First-principles data

r2SCAN run on AlRhIrMg [No. 216] finished: formation energy = -0.83 eV/atom
AM05 run on SnAgY2 [No. 225] finished: formation energy = -0.56 eV/atom
rVV10 run on TiSe3 [P21/m] finished: formation energy = -0.78 eV/atom
r2SCAN run on Cu2Na2SeTe [No. 187] finished: formation energy = -0.65 eV/atom
LDA run on Al4GaP4As [No. 160] finished: formation energy = -0.56 eV/atom
optPBE-vdW run on CuNiBi2In8 [I4/mmm] finished: formation energy = 0.02 eV/atom
AM05 run on Cd3Hg2S4Te [R3m] finished: formation energy = -0.42 eV/atom
optB86b-vdW run on Zn3Hg2S4Se [No. 160] (remark: doubtful: it includes the strain energy of another functional's geometry) finished: formation energy = -0.54 eV/atom
r2SCAN+rVV10 run on Co2RhAl [P4/mmm] finished: formation energy = -0.33 eV/atom
PBEsol run on Pb6S5Se [C2/m] finished: formation energy = -0.56 eV/atom
HSE06 run on AgFrF5 [No. 12] finished: formation energy = -1.41 eV/atom
LDA run on Sr2PdPtAs2 [Pc] (remark: doubtful: it includes the strain energy of another functional's geometry) finished: formation energy = -1.00 eV/atom
RPA@r2SCAN run on TaWSi2 [No. 187] finished: formation energy = -0.13 eV/atom
HSE06 run on PbZn6S6Se [No. 160] finished: formation energy = -0.84 eV/atom
LAK run on SnInPd2 [No. 123] finished: formation energy = -0.35 eV/atom
PBEsol run on GaV4Si [No. 123] finished: formation energy = -0.37 eV/atom
r2SCAN+rVV10 run on NiAsTe [P3m1] finished: formation energy = -0.15 eV/atom
optB88-vdW run on GaHf2N [No. 160] finished: formation energy = -1.21 eV/atom
SevenNet-0 (machine-learned potential) run on Ti3S [No. 167] (remark: doubtful: it relaxed to a cell whose proportions differ from the given one's by over 8%) finished: formation energy = -0.69 eV/atom
MS0 run on InZnY2 [No. 123] finished: formation energy = -0.53 eV/atom
HSE06 run on Bi3O4I [No. 123] (remark: doubtful: it includes the strain energy of another functional's geometry) finished: formation energy = -1.07 eV/atom
SevenNet-0+D3(BJ) (machine-learned potential) run on ZnCsSb [No. 194] finished: formation energy = -0.36 eV/atom
vdW-DF3-opt1 run on ordered Sn0.2Ge0.2Si0.6 [No. 160] (remark: doubtful: it includes the strain energy of another functional's geometry) finished: formation energy = 0.11 eV/atom
r2SCAN+rVV10 run on InSbGeSe4 [R3m] finished: formation energy = -0.39 eV/atom
PBEsol run on LaN2 [No. 139] finished: formation energy = -0.99 eV/atom
SG4 run on InAgMg2Se4 [No. 8] finished: formation energy = -0.72 eV/atom
SCAN+rVV10 run on Cu3Pt [No. 221] finished: formation energy = -0.19 eV/atom; vs experiment: formation enthalpy = -43.2 kJ/mol
PBEsol run on Cs3La3S3Te2Se [Cm] finished: formation energy = -1.73 eV/atom
MS-PBEl run on BaSrSe2O8 [R-3] finished: formation energy = -1.65 eV/atom
r2SCAN run on Cd3PI3 [No. 6] finished: formation energy = -0.65 eV/atom
r2SCAN run on Zn4Se2STe [No. 121] finished: formation energy = -0.79 eV/atom
r2SCAN+D3(BJ) run on Hf3Zr5Al4 [Cm] finished: formation energy = -0.25 eV/atom